DFT results

| Compound | Space group | System | Theory | Remark | Result | experiment |
|---|---|---|---|---|---|---|
| MoRuGe2 | P21 | (100) surface, 4.9 Å film | r2SCAN | doubtful | average DOS within approximately ±0.2 eV of the Fermi level 0.284 states/eV per atom | - |
| wurtzite ZnSe | P6_3mc, hexagonal | at a (0001) biaxial strain of +2% | HSE06 | - | calculated max. energy gap near E_F 2.505 eV; calculated HOMO-LUMO energy gap ΔE_HL 2.505 eV | unstrained ZnSe (wurtzite, P63mc): band gap = 2.8 eV (0 K, direct) |
| AlPS4 | I222 | I substituting for S, 25% I | optB88-vdW | - | calculated max. energy gap near E_F 1.654 eV; calculated HOMO-LUMO energy gap ΔE_HL 0.000 eV | - |
| orthorhombic Pt2GeSi | Pmn2_1, orthorhombic | (100) surface plane, 5.4 Å thin film | PBE | doubtful: it includes the strain energy of another functional's geometry | γ_surf 1.40 J/m² | - |
| tetragonal Rb4HCl3 | P4/mmm, tetragonal | (110) surface plane, 12.9 Å thin film | PBE0@PBE | - | conduction band minimum below the vacuum level 0.50 eV | - |
| cubic Sn5Si3 | P-43m, cubic | - | PBEsol | - | formation enthalpy 0.13 eV atom⁻¹ | - |
| monoclinic AuCoAs2S2 | P2_1, monoclinic | (100) surface plane, 11.8 Å thin film | PBEsol | - | average DOS within approximately ±0.2 eV of the Fermi level 0.500 states/eV per atom | - |
| anti-CdI2-type Ti2O | - | - | PBE | - | atomic volume 12.3 Å3/atom | - |
| theta-Al2O3 | C2/m | (001) surface, 5.5 Å film | PBEsol | - | ionization potential (IP) 6.65 eV | - |
| monoclinic Al3Ga2InN6 | Cm, monoclinic | - | HSE06@PBE | - | calculated max. energy gap near E_F 3.374 eV; calculated HOMO-LUMO energy gap ΔE_HL 3.374 eV | - |
| monoclinic CaSb2 | P2_1/m, monoclinic | (010) surface plane, 4.3 Å thin film | PBE | - | mean NN distance 2.964 Å; extent of the slab's atomic coordinates along the surface normal 2.612 Å; shortest interatomic contact 2.800 Å | - |
| CaF2-type CoSi2 | - | (111) surface plane, 12.4 Å thin film | optB86b-vdW | doubtful: it includes the strain energy of another functional's geometry | γ_surf 1.72 J/m² | - |
| AlMoB MAB phase | Cmcm, orthorhombic | (001) surface plane, 6.2 Å thin film | WC | - | average DOS within approximately ±0.2 eV of the Fermi level 0.681 states/eV per atom | - |
| hexagonal WO2 | P6_3/mmc, hexagonal | 2D sheet, 3 monolayers | PBE0@PBE | - | conduction band minimum below the vacuum level 4.33 eV | - |
| trigonal Sn2PbSSe2 | P3m1, trigonal | Sb_Pb, 1 in every 4 substituted | AM05 | doubtful: it includes the strain energy of another functional's geometry | substitution energy 1.24 eV | - |
| orthorhombic NbVO4 | Imm2, orthorhombic | (100) surface plane, 7.9 Å thin film | RPBE | - | magnetic moment per atom 0.33 μB/atom | - |
| tetragonal MnPt | P4/mmm, tetragonal | - | PBE | - | cell parameter a 2.800 Å; unit-cell parameter c 3.722 Å | a = 2.827 Å (β1, primitive tetragonal, 50 at.% Pt, c/a = 1.298, X-ray diffraction) |
| MnP2GeSe6 | - | neutral Ge_P in a sheet, 30-atom simulation cell | PBE+U | - | total magnetization of the cell 14 Bohr magnetons; largest local spin magnetic moment μ_spin 4.425 Bohr magnetons | - |
| TaSiC2 | P3m1 | neutral Si vacancy (site 1 of 3), 36-atom cell, from the pure elements | PBE | - | formation energy E_f 3.35 eV | - |
| alpha-cristobalite SiO2 | P4_12_12, tetragonal | - | non-SCC DFTB (tight binding) | - | atomic volume 13.5 Å3/atom | volume = 14.27 Å³/atom (296 K, diffraction) |
| Ga2AlNAs2 | I-4m2 | - | PBE | - | cell parameter a 3.787 Å; unit-cell parameter c 15.96 Å; crystal density 4.792 g/cm3; mean NN distance 2.273 Å; shortest interatomic contact 2.128 Å | - |
| SnPd | - | slab cut parallel to the (100) plane, approx. thickness 9 Å, Ge instead of the outermost Sn | PW91 | - | average DOS within approximately ±0.2 eV of the Fermi level 0.418 states/eV per atom | - |
| CoNiSi4 | P4/mmm | - | WC | doubtful: it includes the strain energy of another functional's geometry | formation enthalpy -0.50 eV atom⁻¹ | - |
| WTi7N8 | P-3m1 | neutral O interstitial, 32-atom cell | PBEsol | - | average DOS within approximately ±0.4 eV of the Fermi level 0.456 states/eV per atom | - |
| orthorhombic Ta2O5 | Cmmm, orthorhombic | (010) surface plane, 13.0 Å thin film | HSE06@PBE | - | ionization potential (IP) 6.82 eV | - |
| 1T-PtSe2 | - | neutral V_Se, 27-atom supercell at -2% (0001) epitaxial strain | PBE+D3(BJ) | - | average DOS within approximately ±0.4 eV of the Fermi level 0.316 states/eV per atom | - |
| trigonal Zn3MgO4 | P3m1, trigonal | (11-20) surface plane, 4.9 Å thin film | PBE+D3(BJ) | - | ionization potential (IP) 5.50 eV | - |
| Cd2ZnS2Se | I-4m2 | (100) surface, 6.1 Å film | r2SCAN | - | calculated energy band gap 1.94 eV | - |
| Ge5SiC2 | P3m1 | (11-20) surface, 9.0 Å film | PBEsol | - | mean NN distance 2.127 Å; extent of the slab's atomic coordinates along the surface normal 8.773 Å; shortest interatomic contact 1.876 Å | - |
| cubic RbBr | Pm-3m, cubic | (110) surface plane, 5.6 Å thin film | RPBE | - | conduction band minimum below the vacuum level 1.38 eV | - |
| HfTiN2 | P-6m2 | (11-20) surface, 4.6 Å film | PBE | - | mean NN distance 2.016 Å; extent of the slab's atomic coordinates along the surface normal 2.963 Å; shortest interatomic contact 1.926 Å | - |
| rhombohedral Zn2Mg3O5 | R-3m, rhombohedral | F_O (next to 6 Mg), 20% F doping | PBE+D3(BJ) | doubtful | total magnetization of the cell 0.100 Bohr magnetons; largest local spin magnetic moment μ_spin 0.025 Bohr magnetons | - |